Simulation summary

| Formula | Space group | Case | Method | Remark | Result | experiment |
|---|---|---|---|---|---|---|
| (001) orthorhombic GaAl<sub>2</sub> surface | No. 71 | 8.7 Å film | r2SCAN meta-GGA | - | density of states within about 0.2 eV of the Fermi level 0.434 states/eV per atom | - |
| (11-20) rhombohedral Zr<sub>2</sub>CN surface | No. 166 | 9.8 Å film | optB88-vdW | doubtful: it includes the strain energy of another functional's geometry | surface energy 3.24 J/m2 | - |
| HfTiO4 | Pmn21 | neutral Hf vacancy, 24-atom cell | DFT (PBEsol) | - | calculated widest gap near the Fermi level 2.449 eV; calculated gap between filled and empty levels 0.138 eV | HfTiO4 (orthorhombic, Pbcn): optical gap 3.42 eV (film, annealed, indirect allowed transition, XPS Hf:Ti 0.38:0.62, optical absorption) |
| orthorhombic VO<sub>2</sub> (vanadium dioxide) | No. 62 | (010) surface plane, 5.7 Å film | DFT (PBEsol) | - | work function 4.77 eV | VO2 (P21/c): work function 4.81 eV |
| (11-20) hexagonal VWN<sub>2</sub> surface | No. 187 | 8.5 Å film | DFT (PBE) | - | density of states within about 0.2 eV of the Fermi level 0.431 states/eV per atom | - |
| orthorhombic LaP<sub>3</sub>O<sub>9</sub> (lanthanum metaphosphate) | No. 20 | neutral oxygen vacancy defect (Vac<sub>O</sub>) (site 4 of 5), 26-atom cell | DFT-LDA | - | calculated widest gap near the Fermi level 3.939 eV; calculated gap between filled and empty levels 3.939 eV | - |
| (11-20) trigonal Si<sub>2</sub>CGe surface | No. 156 | 8.5 Å film | DFT-LDA | doubtful: it includes the strain energy of another functional's geometry | surface energy 0.47 J/m2 | - |
| Al5InGa2P6As2 | P1 | - | PET-OMat-S (machine-learned potential) | - | longitudinal speed of sound in a polycrystal 6.149 km/s; transverse speed of sound in a polycrystal 3.501 km/s; elastic Debye temperature 412.6 K | - |
| monoclinic Ga<sub>2</sub>Al<sub>4</sub>PAs<sub>5</sub> | No. 8 | silicon on the arsenic site (Si<sub>As</sub>) (site 1 of 5), 1 in 15 | PET-MAD-S 1.6 (machine-learned potential) | - | substitution energy 1.98 eV | - |
| orthorhombic MgCO<sub>3</sub> (magnesium carbonate) | No. 62 | (110) surface plane, 4.7 Å film | DFT (PBE) | - | mean distance to the nearest neighbour 1.421 Å; distance between the film's outermost nuclei 4.391 Å; shortest distance between two atoms 1.244 Å | - |
| beta-cobalt | - | - | DFT (PBE) | - | density of states within about 0.2 eV of the Fermi level 1.118 states/eV per atom; mean Fermi velocity 3.852 10⁵ m/s; spin polarisation near the Fermi level -73.42 %; largest spin moment on one atom 1.702 μB | Co (cubic close-packed (fcc), nanocrystalline, Fm-3m): ordered moment 1.8 μB (film, 21.6 nm, for Co, 300 K, SQUID magnetometry) |
| γ-gallium(II) selenide | No. 160 | two-dimensional structure, 1 layer | SevenNet-0+D3(BJ) (machine-learned potential) | - | formation energy -0.52 eV/atom | - |